DFT results

[PET-OMat-S (machine-learned potential)] CrTiSi₃C₅ in P3m1: ΔEf = 0.01 eV atom⁻¹
[HSE] Ir₂RhAl₃ in Cmmm: DOS within ~0.2 eV of EF = 0.144 states/eV per atom
[r²SCAN] PdNiSn in P4₂/mmc: DOS within ~0.2 eV of EF = 0.519 states/eV per atom
[DFT-LDA] Ca₂NiPtIn₄ in Amm2 (remark: doubtful: it includes the strain energy of another functional's geometry): ΔEf = -0.57 eV atom⁻¹
[GGA-PBEsol] GaB₅P₆ in P31m: mean clamped-ion dielectric constant = 10.03
[GGA-PBEsol] BeSnPAs in Cc: orientationally averaged effective hole mass (harmonic average) = 0.194 m0, VRH shear modulus G = 46.88 GPa, E_Hill = 115.7 GPa, Poisson's ratio (Voigt–Reuss–Hill average) = 0.234, longitudinal sound speed in the polycrystalline material = 5.362 km s⁻¹, transverse acoustic velocity vT in polycrystalline form = 3.160 km s⁻¹
[DFT-LDA] CuHg₂GaSe₄ in I4̄2m: mean atomic volume = 24.3 A^3/atom
[r²SCAN] Zr₃N₄ in Fd3̄m: ΔEf = -1.77 eV atom⁻¹
[HSE] BaMoAsO₆ in P312 (remark: without LO-TO splitting): ω_max(Γ) = 760 1/cm
[r²SCAN] CsSiH₂ in C2: ε(0) = 5.4
[LDA (VWN)] CoPdAg₂In in P3m1, +1.6% (0001) biaxial strain: calculated bandgap = 0.00 eV
[PBEsol+DMFT] ZnTiO₃ in P1̄, +2% (001) biaxial strain: maximum PM-phase persistent d-shell moment = 0.029 μ_B, largest instantaneous d-shell magnetic moment = 1.191 μ_B
[r²SCAN] SrCuSeF in P4/nmm, [110] axis strained uniaxially by +2%: calculated smallest valence-to-conduction band gap at the same k-point = 1.726 eV [expt.: SrCuSeF (P4/nmm): band gap = 2.8 eV (film, UV-vis-NIR optical transmission)]
[HSE] LiCa₂AgBr₆ in R3, [11̄00] axis strained uniaxially by +1.5%: calculated smallest valence-to-conduction band gap at the same k-point = 4.579 eV, E_strained − E_unstrained = 0.455 meV atom⁻¹, uniaxial stress (tension positive) = 0.328 GPa
[OFR2] TaNb₃Ti₂C₃ in P3m1: DOS within ~0.2 eV of EF = 0.792 states/eV per atom
[r2SCAN+D3(BJ)] SO2 in Aea2, at 3 GPa: lowest optical phonon frequency at Γ (imaginary shown as negative) = 89.22 1/cm